Simulation summary

Q: What does PET-OMAD-S+D3(BJ) (machine-learned potential) give for silver bismuth disulfide (AgBiS$_2$) [R$\bar{3}$m, No. 166]?
A: The volume per atom is 20.3 Å³ per atom.
As measured, AgBiS2 (P-3m1) has a volume of 22.79 Å³/atom (diffraction).

Q: What does r2SCAN give for ordered Ge$_{0.375}$Sn$_{0.375}$Si$_{0.25}$ [Cm, No. 8]?
A: The theoretical VBM–CBM gap is 0.00 eV.

Task: estimate the PBEsol result for a neutral copper interstitial defect in NaCl-type scandium monoarsenide (in the scandium-rich limit, using a cell of 32 atoms).
Answer: E$_f$ 0.78 eV

Q: What does PBE+D3(BJ) give for an atomically thin sheet of ordered Sb$_2$Se$_{1.5}$Te$_{1.5}$ [Pm, No. 6] (1 layer thick)?
A: The conduction-band effective mass is 0.11 m₀.

Q: What does MACE-MPA-0 (machine-learned potential) give for a (100)-oriented ordered FeSe$_{0.5}$Te$_{0.5}$ surface [Pmmn, No. 59] (t$_{film}$ = 7.8 Å) (remark: doubtful)?
A: The surface formation energy is 0.12 J/m2.

Task: estimate the SevenNet-l3i5 (machine-learned potential) result for Cu substituting for Pt in RuPtAl2 [Fm-3m] (1 in 8).
Answer: substitutional energy 1.94 eV

Q: What does LDA give for palladium replacing nickel in CuNiTi [I4mm, No. 107] (1-in-9 replacement)?
A: The density of states N(E) averaged over approximately E$_F$ ± 0.4 eV is 0.510 states/eV per atom.

Q: What does MACE-MPA-0 (machine-learned potential) give for a neutral indium-on-zinc antisite in defect chalcopyrite zinc indium selenide (in-plane strain: -1% biaxial, plane: (001), cell size: 35 atoms, μ$_i$ = μ$_i$(pure element))?
A: The E$_f$ is 0.31 eV.

Q: What does WC give for a (0001) slab of ordered Mg$_{0.75}$Cd$_{0.25}$ (thickness ≈ 10 Å, Pb substituted for the outermost Cd)?
A: The work function φ is 3.41 eV.

Task: estimate the HSEsol result for TaLi$_7$O$_6$ [R3, No. 146].
Answer: theoretical largest spacing between adjacent energy levels near the Fermi level 6.104 eV and theoretical gap between the highest occupied and lowest unoccupied levels 6.104 eV

Task: estimate the PBEsol result for the (110) surface plane of lanthanum hexaboride (LaB$_6$) [Pm$\bar{3}$m, No. 221] (t$_{film}$ = 11.7 Å).
Answer: nearest-neighbor distance averaged over all atoms 1.857 angstrom, distance between the top and bottom atomic planes of the slab 10.49 angstrom and shortest interatomic distance d$_{min}$ 1.647 angstrom

Q: What does rSCAN give for niobium replacing tungsten in Mo$_2$W [P$\bar{3}$m1, No. 164] (biaxially strained by +1.2% in the (0001) plane ({111} in cubic notation), 11.1% replaced by niobium)?
A: The density of states N(E) averaged over approximately E$_F$ ± 0.4 eV is 0.554 states/eV per atom.

Q: What does PBEsol give for gallium replacing germanium (next to 4 Ge) in ordered Sn$_{0.25}$Ge$_{0.75}$ [P3m1, No. 156] (1-in-27 replacement)?
A: The density of states N(E) averaged over approximately E$_F$ ± 0.4 eV is 0.121 states/eV per atom.

Q: What does LDA give for phosphorus replacing silicon (site 4 of 4) in ordered Si$_{0.5}$Sn$_{0.5}$ [P1, No. 1] (1-in-16 replacement) (remark: doubtful)?
A: The density of states N(E) averaged over approximately E$_F$ ± 0.4 eV is 0.167 states/eV per atom.

Q: What does PBEsol give for Al5AsSb4 [Cm]?
A: The volume per atom is 27.9 Å³ per atom.

Q: What does optB88-vdW give for a (100)-oriented ordered Ta$_{0.5}$Nb$_{0.5}$N surface [Imm2, No. 44] (t$_{film}$ = 7.2 Å)?
A: The theoretical VBM–CBM gap is 0.00 eV.